compound  space group  system  theory  remark  result  experiment
monoclinic Na2Zn6O7  C2/m  -  HSE06  -  computed energy gap 2.40 eV  -
rhombohedral ZnS  R-3m  -  r2SCAN+rVV10  -  magnetization M 0.00 μB/atom  -
rhombohedral CsF3  R-3m  -  PBE0  -  V/N 20.5 A^3/atom  -
Co4F15  P1  -  HSE06  -  E_g^HSE06 2.27 eV  -
rhombohedral SrSn2Sb2  R-3m  temperature: 300  a constant relaxation time in r2SCAN with spin-orbit coupling  -  undoped Seebeck coefficient at 300 K -72 μV K⁻¹  -
triclinic RuBr2Cl6  P-1  -  r²SCAN  -  density ρ 2.91 g/cm3; E_hull (compound itself excluded from the hull) 0 meV per atom; E_coh per atom 2.30 eV/atom  -
orthorhombic K2NaAlAs2  Ibam  -  r2SCAN+rVV10  -  magnetization M 0.00 μB/atom  -
hexagonal Cu2ZrF10  P-6m2  -  r²SCAN  -  magnetization M 0.31 μB/atom  -
orthorhombic SrBiO2Cl  Cmcm  -  HSE06+D3  -  V/N 19.0 A^3/atom  -
orthorhombic Mg2Au  Pnma  -  PBE  -  density ρ 6.98 g/cm3; E_hull (compound itself excluded from the hull) -25 meV per atom; E_coh per atom 2.52 eV/atom; density of states at the Fermi level 0.35 per eV per atom  -
orthorhombic MgMn3Te4  Pmma  -  r2SCAN+rVV10  -  V/N 24.6 A^3/atom  -
orthorhombic O2N2H4S  Fdd2  -  PBE  -  computed minimum direct energy gap 5.12 eV  -
orthorhombic SiO2  Ama2  -  r2SCAN0  -  computed minimum direct energy gap 8.68 eV; density ρ 2.20 g/cm3; E_hull (compound itself excluded from the hull) -392 meV per atom  SiO2 (P42/mnm): optical gap 8.75 eV (single crystal, 290 K, optical absorption threshold); SiO2 (phase not stated): density 2.65 g/cm³ (crystalline)
orthorhombic LaFeO4  Cmc2_1  -  r2SCAN+U  the magnetic order is undecided  maximum local moment m_max 2.82 μB; volume magnetization μ_0M 0.55 T; spin polarization ratio at the Fermi energy (absolute value) 35 %; E(lowest non-FM order) − E(FM) 2.8 meV per magnetic atom  -
rhombohedral CaSiH6  R-3  -  PBE  -  density ρ 1.76 g/cm3; E_hull (compound itself excluded from the hull) 44 meV per atom; E_coh per atom 2.68 eV/atom  -
rhombohedral LiTi2V2O6  R-3  -  r²SCAN  -  V/N 9.8 A^3/atom  -
rocksalt ScSe  Fm-3m  -  r2SCAN+rVV10  -  V/N 20.1 A^3/atom  volume 20.09 Å³/atom (diffraction)
LiNdS2  I41/amd  -  HSE06  4f levels left out  computed energy gap 2.73 eV  -
orthorhombic SmNiO3  -  -  PBE  -  bulk modulus B 169 GPa  bulk modulus 167 GPa (powder, synchrotron XRD in a diamond anvil cell)
triclinic NaSb4F13  P1  -  HSE06  -  computed energy gap 5.65 eV  -
cubic double perovskite Ba2YBiO6  -  -  r2SCAN+rVV10  -  first-step weight loss due to O2 release 2.4 %  -
cubic Fe3InN  Pm-3m  -  r²SCAN  -  E_f 0.01 eV/atom  -
monoclinic KAgAuP3  Cc  -  HSE06  -  computed energy gap 1.22 eV  -
cubic TlPaSe3  Pm-3m  -  r2SCAN+rVV10  -  V/N 32.3 A^3/atom  -
monoclinic RbCuZrS3  P2_1/m  -  r2SCAN+rVV10  -  V/N 23.2 A^3/atom  -
monoclinic Ca2IrSi2  C2/c  -  r²SCAN  -  magnetization M 0.00 μB/atom  -
triclinic Mn2CrO6  P-1  -  r2SCAN+U  -  magnetization M 0.00 μB/atom  -
Zr(HPO3)2  P-3m1  -  r2SCAN+rVV10  -  computed minimum direct energy gap 4.85 eV  -
hexagonal Nb4VS8  P6_3/mmc  -  PBEsol  the magnetic order is undecided  magnetization M 0.12 μB/atom  -
CdTi2Cl6  C2  -  r2SCAN+U+rVV10  -  magnetization M 0.00 μB/atom  -
rhombohedral Na2LiAlF6  R-3  -  r²SCAN  -  E_f -3.43 eV/atom  -
Ra2TiTcO6  Amm2  -  r2SCAN+U  -  maximum local moment m_max 1.54 μB; volume magnetization μ_0M 0.00 T; E(lowest non-FM order) − E(FM) -310 meV per magnetic atom  -